{"formula": "cubic LaH2", "xc": "DFT (PBEsol)", "bulk modulus [GPa]": 67, "experiment": "bulk modulus 66.7 GPa (at room temperature, by high-pressure x-ray diffraction)"}